Calculated properties

We ran PBE+D3(BJ) on a sheet of Cd$_2$HgCl$_6$ (C2/m) (2 layers) and found that its cleavage energy is 0.2 J/m². When a (110) slab of cubic GaP (5.8 Å film) is calculated with HSE06@PBE, the ionization potential is 5.8 eV. In the lab, it shows an ionisation energy of 6.01 eV ((110) face). We ran PBE on a neutral Mo vacancy (next to 6 S) in Mo2S3Se (P-3m1) (36-atom cell) (remark: doubtful: the moment doesn't fit the electron count, so bands are partly filled on this k-mesh) and found that its net spin moment of the cell is 0.963 μB and its largest spin moment on one atom is 0.161 μB. When Ca6AuMg (C2/m) is calculated with PBE, the volume is 35 Å³ per atom. We ran r²SCAN on a (110) slab of CoCu$_2$ (I4/mmm) (3.5 Å film) and found that its work function is 4.7 eV. When Li2ZrN2 (P-3m1) is calculated with HSE06@PBE, the calculated smallest direct gap is 3.707 eV. When $\mathrm{Mg_{V}}^{×}$ in MgV$_2$O$_6$ (C2/m) (27-atom cell, from the pure elements) is calculated with PBEsol (remark: doubtful: it includes the strain energy of another functional's geometry), the defect formation energy is 7.3 eV. When a (100) slab of LiYAlSi$_2$ (Imm2) (6.0 Å film) is calculated with PBE, the surface energy is 1.0 J/m².